| Crystal | Space group | System | Method | Remark | Result | experimental value |
|---|---|---|---|---|---|---|
| orthorhombic LuTi₂Al₃Ga | Fmm2 | - | DFT (PBEsol) | - | volume 17.3 Å³/atom | - |
| triclinic AgCuZnSiTe₃Se | P1 | - | DFT-LDA | - | formation energy -0.16 eV/atom | - |
| MgCdSe2 | R3m | -3.6% uniaxial strain along [0001], other dimensions held | GLLB-SC | - | computed smallest direct gap 2.708 eV | - |
| tetragonal SrCo₂Ge₂ | I4/mmm | cell parameters taken from SrRu₂Ge₂ | r2SCAN meta-GGA | - | magnetic moment 0.32 μB/atom | - |
| tetragonal Sb₄GaNAs₄ | I4̄ | - | MACE-MPA-0 (machine-learned potential) | doubtful: it relaxed to a cell whose proportions differ from the given one's by over 8%; without LO-TO splitting | highest zone-center phonon 309 cm-1 | - |
| hexagonal MgNi₂Cu₃ | P6/mmm | - | DFT (PBEsol) | - | formation energy -0.01 eV/atom | - |
| tetragonal Na₅AuO₂Te | P4/mmm | - | DFT (PBEsol) | - | elastic constant C13 22.83 GPa; elastic constant C33 74.18 GPa; elastic constant C44 8.69 GPa; longitudinal speed of sound in a polycrystal 3.617 km/s | - |
| BaRaPd2O6 | P3m1 | - | DFT (PBEsol) | - | lowest optical phonon at the zone centre (negative if imaginary) 73.34 cm⁻¹; mean electronic relative permittivity 5.694; long-wavelength refractive index (mean over directions) 2.386; birefringence (extraordinary less ordinary index) 0.654 | - |
| rhombohedral ordered Sc₀.₂₅In₀.₅Al₀.₂₅N | R3̄m | under biaxial strain of +3.6% in the (0001) plane | PET-OMat-S (machine-learned potential) | - | volume 12.2 Å³/atom | - |
| hexagonal BaAgCu | P6̄m2 | - | PET-OMat-S (machine-learned potential) | - | volume 27.9 Å³/atom | - |
| MgCdGa4O8 | F-43m | - | SCAN | doubtful: it includes the strain energy of another functional's geometry | formation energy -2.13 eV/atom | - |
| trigonal ordered Mg₀.₂₅Hg₀.₂₅Zn₀.₅Se | P3m1 | - | r2SCAN meta-GGA | - | volume 25.2 Å³/atom | - |
| trigonal Ti₄V₂CN₅ | P3m1 | - | DFT (PBEsol) | - | bulk modulus 302 GPa | - |
| rhombohedral B₄N₂PAs | R3m | uniaxial strain ε = +0.8% along [112̄0] | r2SCAN meta-GGA | - | energy relative to the unstrained cell 0.494 meV/atom; uniaxial stress, positive in tension 2.169 GPa | - |
| HgPbF6 | R-3 | - | HSE06 hybrid DFT | - | computed band gap 2.93 eV | - |
| Si | Ia-3 | at 6 GPa | DFT-LDA | - | volume 16.6 Å³/atom | Si (Ia-3) at ambient pressure: volume = 18.26 Å³/atom (diffraction) |
| trigonal HfTi₂Pt₉ | P3̄m1 | - | HSE06 hybrid DFT | - | density of states within about 0.4 eV of the Fermi level 0.313 states/eV per atom; highest zone-centre vibration of the computed cell 217.0 cm⁻¹; energy of mixing from TiPt3 and HfPt3 in the Pm-3m structure 9.311 meV/atom | - |
| tetragonal ordered Mg₀.₅Cd₀.₂₅Zn₀.₂₅O | P4mm | under biaxial strain of -4.5% in the (001) plane | B3LYP | - | computed band gap 2.11 eV | - |
| Hf3ZrO8 | P-43m | - | DFT (PBEsol) | - | electron effective mass 0.97 m_e | - |
| hexagonal V₄C₂AsSe | P6̄m2 | - | HSE12s+SOC | - | density of states within about 0.2 eV of the Fermi level 0.448 states/eV per atom | - |
| cubic KTl₃Br₄ | Pm3̄m | - | TASK | - | hole mass (harmonic mean over directions) 0.498 m_e | - |
| cubic LaYAuZn | F4̄3m | - | AM05 | - | formation energy -0.45 eV/atom | - |
| cubic ZrMnCoGe | F4̄3m | - | r2SCAN meta-GGA | - | formation energy -0.17 eV/atom | - |
| Mg6HfO8 | Fm-3m | - | HSE06 hybrid DFT | - | volume 10.5 Å³/atom | - |
| hexagonal Zr₄InB₂Se | P6̄m2 | - | DFT (PBEsol) | - | computed band gap 0.00 eV | - |
| orthorhombic Rh₂Ni₃ | Immm | under biaxial strain of -1% in the (100) plane | HSE03 | - | magnetic moment 1.05 μB/atom | - |
| Na2SnGeCl6 | R3 | - | HSE06 hybrid DFT | - | formation energy -1.35 eV/atom | - |
| rhombohedral CaPdCuGa | R3m | - | PET-OMAD-S (machine-learned potential) | - | elastic constant C44 15.48 GPa; Poisson's ratio (Hill average) 0.294; longitudinal speed of sound in a polycrystal 3.767 km/s; transverse speed of sound in a polycrystal 2.033 km/s; elastic Debye temperature 252.5 K | - |
| cubic Nb₃Te | Pm3̄n | - | DFT (PBEsol) | - | Poisson's ratio (Hill average) 0.279; longitudinal speed of sound in a polycrystal 5.763 km/s; transverse speed of sound in a polycrystal 3.190 km/s; elastic Debye temperature 405.1 K | - |
| hexagonal Ti₄GaSn | P6̄m2 | under biaxial strain of -4.5% in the (112̄0) plane | PET-OMAD-S (machine-learned potential) | - | lowest optical phonon at the zone centre (negative if imaginary) 91.47 cm⁻¹ | - |
| monoclinic ordered Mg₀.₇₅Zn₀.₂₅S₀.₅Se₀.₅ | C2 | - | r2SCAN meta-GGA | - | static dielectric constant 7.1 | - |
| trigonal TaMoInC | P3̄m1 | - | DFT-LDA | - | density of states within about 0.2 eV of the Fermi level 0.506 states/eV per atom | - |